Simulation summary

Li₄Cl₃F (Pm3̄m, No. 221) by DFT (LDA) => hole mass (harmonic mean over directions) 1.396 m_e
wurtzite ZnS (P6₃mc, No. 186), (0001) biaxial strain, ε = -1% by PBEsol+D3 => hole mass (harmonic mean over directions) 0.433 m_e, energy relative to the unstrained cell 2.343 meV/atom, mean in-plane stress, positive in tension -1.735 GPa; vs experimental value: unstrained ZnS (P63mc): hole mass 0.49 m_e (in the basal plane, top)
AlGaN₂ (R3̄m, No. 166) by DFT-PBEsol (remark: doubtful) => hole mass (harmonic mean over directions) 0.863 m_e
tetragonal rutile SnO₂, pressure: 3 GPa by DFT-PBEsol => hole mass (harmonic mean over directions) 1.395 m_e, shear modulus (Hill average) 86.70 GPa, Young's modulus (Hill average) 228.1 GPa, elastic constant C11 239.8 GPa, elastic constant C12 182.7 GPa; vs experimental value: SnO2 (P42/mnm) at ambient pressure: shear modulus 101.7 GPa, Young's modulus 263 GPa (298 K), C12 177 GPa (single crystal, ultrasonic pulse superposition); SnO2 (cassiterite (rutile structure), P42/mnm) at ambient pressure: C11 261.7 GPa (298 K)
Cu₃InY₂O₆ (C2/m, No. 12) by DFT (LDA) (remark: doubtful) => hole mass (harmonic mean over directions) 3.249 m_e
ZnSe by DFT (r2SCAN) => hole mass (harmonic mean over directions) 0.278 m_e; vs experimental value: hole mass 0.6 m_e (zincblende, 300 K)
loellingite FeAs₂, uniaxially strained by -3% along [100] by DFT-PBEsol (remark: doubtful: the gap is so narrow that the bands may be inverted) => hole mass (harmonic mean over directions) 1.710 m_e
HT-CoLiO₂, pressure: 5 GPa by DFT (LDA) (remark: doubtful) => hole mass (harmonic mean over directions) 3.601 m_e
α-quartz SiO₂ by DFT (LDA) (remark: doubtful) => hole mass (harmonic mean over directions) 3.060 m_e
NaCl-type CaTe, pressure: 1 GPa by DFT (r2SCAN) => hole mass (harmonic mean over directions) 0.347 m_e
La₂Se₂S (P3̄m1, No. 164) by DFT (r2SCAN) => hole mass (harmonic mean over directions) 0.428 m_e
Li₄K₄Te₃S (I4mm, No. 107) by DFT-PBEsol (remark: doubtful) => hole mass (harmonic mean over directions) 0.698 m_e
CaCSe₃ (R3̄c, No. 167) by DFT-PBEsol (remark: doubtful) => hole mass (harmonic mean over directions) 1.067 m_e
NaSbN₂ (R3̄m, No. 166) by DFT (LDA) => hole mass (harmonic mean over directions) 1.731 m_e
tetragonal TiPbO₃ (P4mm, No. 99), pressure: 5 GPa by DFT-PBEsol => hole mass (harmonic mean over directions) 0.433 m_e
GaP, (001) biaxial strain, ε = +0.5% by DFT (r2SCAN) => hole mass (harmonic mean over directions) 0.225 m_e, energy relative to the unstrained cell 0.480 meV/atom, mean in-plane stress, positive in tension 0.759 GPa; vs experimental value: unstrained GaP (sphalerite, F-43m): hole mass 0.67 m_e
AlGa₃P₄ (I4̄2m, No. 121), constrained to the Ga₃AlAs₄ lattice by PBEsol+D3(BJ) => hole mass (harmonic mean over directions) 0.202 m_e
alpha-Li₃Sb by DFT-PBEsol => hole mass (harmonic mean over directions) 0.439 m_e, shear modulus (Hill average) 25.06 GPa, Young's modulus (Hill average) 58.75 GPa, elastic constant C11 76.97 GPa, elastic constant C12 16.13 GPa
BeTe (F4̄3m, No. 216), uniaxially strained by +2% along [111], zero transverse strain by mBJ => hole mass (harmonic mean over directions) 0.331 m_e
ZnSiN₂ (P3m1, No. 156) by GLLB-SC => hole mass (harmonic mean over directions) 0.730 m_e
GaIn₂N₃ (P3̄m1, No. 164) by DFT-PBEsol (remark: doubtful) => hole mass (harmonic mean over directions) 0.597 m_e
rock-salt NaBr (Fm-3m) by DFT-PBE => hole mass (harmonic mean over directions) 1.054 m_e, shear modulus (Hill average) 11.24 GPa, Young's modulus (Hill average) 28.27 GPa, elastic constant C11 38.47 GPa, elastic constant C12 9.88 GPa; vs experimental value: shear modulus 11.41 GPa (rock salt, 300 K, Hill average of single-crystal constants, ultrasonic pulse), Young's modulus 28 GPa (cubic, 293 K, polycrystal average from single-crystal data), C11 38.7 GPa (rock-salt, single crystal, 293 K), C12 9.7 GPa (rock-salt, single crystal, 293 K)
LiNa₇S₄ (P4̄3m, No. 215) by DFT (r2SCAN) (remark: doubtful) => hole mass (harmonic mean over directions) 1.077 m_e
rhombohedral perovskite NbKO₃, (0001) biaxial strain, ε = -2.25% by DFT-PBEsol (remark: doubtful) => hole mass (harmonic mean over directions) 1.430 m_e